DFT results

PET-OMat-S (machine-learned potential) gives Mn2 Se4 Sn1 (I-42m, No. 121) (remark: doubtful: it relaxed to a cell whose proportions differ from the given one's by over 8%) a Voigt–Reuss–Hill shear modulus of 11.31 GPa, a polycrystalline Young's modulus (Hill) of 29.34 GPa, a Poisson's ratio (Hill) of 0.297, a longitudinal acoustic velocity (polycrystalline average) of 2.945 km/s, a vt (polycrystal) of 1.582 km/s and a Debye temperature from elastic wave velocities of 172.0 K. HSEsol gives Fe2 O6 Y1 (P-31m, No. 162) a highest spin moment of any atom of 2.112 Bohr magnetons. PBEsol gives Ca4 Ge1 S6 Sn1 (C2/m, No. 12) a direction-averaged hole mass mh (harmonic mean) of 0.352 mₑ. LDA predicts that tetragonal Ruddlesden–Popper Ca3Mn2O7 (remark: not the ground state; doubtful: it includes the strain energy of another functional's geometry) has an enthalpy of formation of -2.75 eV per atom. MGGAC gives Au2 K1 P1 (I-42d, No. 122) a me* of 0.20 mₑ. When CO2 (alpha-CO2 (cubic), Pa-3) is measured, the highest zone-centre phonon is 2344 cm⁻¹ (film, 65 K, infrared transmission spectroscopy). r²SCAN+D3(BJ) gives carbon dioxide (Pbcn, No. 60) (under 8 GPa) (remark: without LO-TO splitting) a highest Γ-point phonon frequency of 2439 1/cm. HSE06 predicts that Ni9ZnBi2 (P4/mmm) (remark: doubtful) has an atomic volume of 13.0 A^3/atom. HSE06+D3 predicts that C6H4F8N2O6 (P-1) (at 0.5 GPa) has a cell parameter a of 4.943 Å, a unit-cell parameter b of 6.255 Å, a length of lattice vector c of 8.907 Å, a volumetric mass density of 2.170 g/cm³, a nearest-neighbor distance averaged over all atoms of 1.259 Å and a shortest H nearest-neighbour distance of 1.088 Å. PBEsol gives Hf2 P4 Pd4 Ti1 (Pm, No. 6) ([001] axis strained uniaxially by -0.75%) an atomic volume of 15.7 A^3/atom. PBEsol predicts that Li2 Se4 Sn1 Sr1 (I-42m, No. 121) has an atomic volume of 24.8 A^3/atom. PET-OMat-S (machine-learned potential) predicts that Mo1 Nb4 Re1 (Cmmm, No. 65) has a softest optical mode frequency at q = 0 (negative if unstable) of 154.4 1/cm. r²SCAN+D4 gives Cu3AsS4 (P-43m) (+2% uniaxial strain along [001]) a density of states within about 0.2 eV of the Fermi energy of 0.278 states/eV per atom.